Computed values

Task: estimate the OFR2 result for CoTi2 in I4/mmm (external pressure of 2 GPa).
Answer: calculated electronic band gap 0.00 eV
Experimentally, CoTi2 (Fd-3m) at ambient pressure has a band gap of 0 eV (a metal, no gap).

Task: estimate the DFT-HSE06 result for InGa2BSb3P in Cm (+2% biaxial strain in the (010) plane).
Answer: calculated electronic band gap 0.00 eV

Task: estimate the DD-RSH-CAM result for mercury(II) cyanamide in P2_1/c (uniaxial strain ε = -2.4% along [001]).
Answer: calculated electronic band gap 3.95 eV

Task: estimate the DFT-HSE06 result for Lu2Ba3O7 in I4/mmm (external pressure of 6 GPa).
Answer: calculated electronic band gap 0.00 eV

Q: What does WC give for hafnia in P4_2/nmc (-3.6% equibiaxial strain in (001), other strain components zero)?
A: The calculated electronic band gap is 4.62 eV.
When unstrained HfO2 (phase not stated) is measured, the band gap is 5.93 eV.

Q: What does DFT (LDA) give for ordered Ba0.5Sr0.5As in P-6m2 (in the BaCaAs2 lattice)?
A: The calculated electronic band gap is 0.00 eV.

Task: estimate the DFT-HSE06 result for RhIn2 in P4/mmm (on the lattice of CoIn2).
Answer: calculated electronic band gap 0.00 eV

Q: What does DFT-HSE06 give for PbCs2Br6 in Fm-3m?
A: The calculated electronic band gap is 1.58 eV.